Calculated properties

With HSEsol, we obtain for an isolated sheet of ordered InTe₀.₂₅S₀.₇₅ (remark: doubtful) an electron affinity χ of 3.66 eV. With PBE, we obtain for NiSnAs2 [R3m] (-1% uniaxial strain along [11-20]) a unit-cell parameter a of 3.993 Å, a lattice parameter c of 20.53 Å, a D_calc of 5.794 g/cm3, a ⟨dNN⟩ of 2.409 Å, a minimum distance from Ni to its nearest neighbors of 2.317 Å and a longest Ni bond length in the first coordination shell of 2.352 Å. With PBEsol, we obtain for an isolated sheet of VWS₄ (biaxial in-plane strain ε = +3%) a mean density of states in a window of roughly ±0.2 eV centred on EF of 0.461 states/eV per atom, a strain energy Es of 22.35 meV/atom and an average in-plane stress (tensile positive) of 4.249 N/m. Calculations on SiO2 [Pna21] with PBE (remark: doubtful) yield a reciprocal of the direction-averaged inverse hole effective mass of 2.325 m_e. Calculations on PbInLi₂ [Fm-3m] with LDA yield a Poisson's ratio (Hill) of 0.289, a longitudinal acoustic velocity (polycrystalline average) of 3.116 km/s, a polycrystalline shear wave velocity of 1.698 km/s and a ΘD (elastic) of 210.0 K. With PBEsol, we obtain for GaTi₂SeS₂ [C2] (uniaxial [010] strain of +2.4%) a mean density of states in a window of roughly ±0.2 eV centred on EF of 0.662 states/eV per atom, a strain energy Es of 2.541 meV/atom and a uniaxial tensile stress (negative in compression) of 2.128 GPa. With GFN1-xTB (tight binding), we obtain for ZrSe3 [P21/m] (+1.5% uniaxial strain along [100]) a strain energy Es of 1.350 meV/atom and a uniaxial tensile stress (negative in compression) of 1.831 GPa. Calculations on VSiC₂ [P6₃mc] (uniaxial strain ∥ [1-100]: -2.25%, transverse dimensions constant) with MACE-MPA-0 (machine-learned potential) yield a strain energy Es of 5.392 meV/atom and a uniaxial tensile stress (negative in compression) of -6.825 GPa. With PBEsol, we obtain for an isolated sheet of BiSbSe₂Te (uniaxial strain of +2% parallel to the shortest primitive vector) a VBM depth below vacuum of 5.61 eV. Calculations on 3R-tungsten disulphide [R3m] with r2SCAN+D3(BJ) yield a cell volume per atom of 18.0 Å3/atom. Experimentally, it has a volume of 17.74 Å³/atom (diffraction). With rSCAN, we obtain for an isolated sheet of MoCrO₆ (biaxial in-plane strain ε = +0.5%) a reciprocal of the direction-averaged inverse hole effective mass of 1.222 m_e. With PBE0, we obtain for ordered Al₀.₅Ga₀.₅P₀.₅As₀.₅ [Cm] a theoretical band gap Eg of 2.74 eV. With PBEsol, we obtain for PbSn₂Si [Pmm2] (uniaxial [010] strain of +0.75%) a strain energy Es of 0.339 meV/atom and a uniaxial tensile stress (negative in compression) of 0.419 GPa. With MACE-MPA-0 (machine-learned potential), we obtain for BaCaIrO4 [I4mm] a lowest zone-center optical phonon frequency (negative if imaginary) of -36.19 1/cm. Calculations on ordered Sn₀.₁₂₅Si₀.₃₇₅Ge₀.₅ [I-42m] (+2.4% shear, axes [001] and [110]) with SevenNet-0 (machine-learned potential) yield a strain energy Es of 1.118 meV/atom and a tangential stress of 0.638 GPa. With PBEsol, we obtain for ScInSi2O7 [C2/c] an electron effective mass of 0.46 m_e. Calculations on PdCoW₈Si₂ [P422] with SevenNet-0 (machine-learned potential) yield a cell volume per atom of 14.9 Å3/atom. With LDA, we obtain for zinc-blende magnesium sulphide a D_calc of 2.132 g/cm3, a ⟨dNN⟩ of 2.425 Å, a unit-cell parameter a of 5.600 Å and an average distance from the S site to its 4 nearest neighbors of 2.425 Å. Experimentally, MgS (F-43m) has a = 5.62 Å (zincblende). Experimentally, MgS (cubic, Fm-3m) has a density of 2.68 g/cm³ (298 K). With PBE, we obtain for aluminium tantalate [Cmc2₁] (at p = 5 GPa) (remark: doubtful) an electron effective mass of 2.18 m_e. Calculations on HfZrCN [Cm] (under biaxial strain of +3% in the (010) plane) with PW91 yield a theoretical band gap Eg of 0.00 eV. Calculations on an isolated sheet of tantalum diselenide with SevenNet-0 (machine-learned potential) yield a lowest zone-center optical phonon frequency (negative if imaginary) of 101.2 1/cm. Calculations on an isolated sheet of Sb₂SeTe₂ (biaxial in-plane strain ε = +3.6%) with PBEsol (remark: doubtful) yield an electron affinity χ of 4.68 eV. With PBEsol, we obtain for Ru₃MoNb₂Si₃ [Amm2] a cell volume per atom of 14.3 Å3/atom. Calculations on hexagonal yttrium(III) oxide [P-3m1] (under biaxial strain of +3% in the (11-20) plane) with GW (G0W0 from PBEsol) yield a theoretical band gap Eg of 5.76 eV. In the lab, unstrained Y2O3 (Ia-3) shows an optical gap of 5.61 eV (polycrystal, Tauc analysis of the UV absorption edge). Calculations on TaBGe₂ [P3m1] with rSCAN yield a formation energy from the elements of 0.28 eV per atom. Calculations on ordered Si₀.₅Sn₀.₅ [P6₃mc] with SevenNet-l3i5 (machine-learned potential) yield a cell volume per atom of 28.2 Å3/atom. Calculations on Cd4STe3 [Pmm2] (on the lattice of Hg4STe3) with PBEsol yield a ⟨dNN⟩ of 2.688 Å and an average distance from the Cd site to its 4 nearest neighbors of 2.758 Å. With LDA, we obtain for δ-gallium(II) selenide [P6₃mc] a cell volume per atom of 23.7 Å3/atom. Experiment gives it a volume of 24.41 Å³/atom (diffraction). Calculations on hexagonal close-packed iridium with PBE (remark: without LO-TO splitting) yield a highest phonon wavenumber at q = 0 (without LO–TO splitting) of 194 1/cm. With PBE, we obtain for Nb₄Ru [I4/mmm] (at p = 3 GPa) a cell volume per atom of 17.3 Å3/atom. With PET-OMat-S (machine-learned potential), we obtain for L10 NiPt [P4/mmm] a cell volume per atom of 13.3 Å3/atom. With PBE, we obtain for Al5PAs2Sb2 [Cm] a minimum distance from Sb to its nearest neighbors of 2.643 Å and a longest Sb bond length in the first coordination shell of 2.678 Å.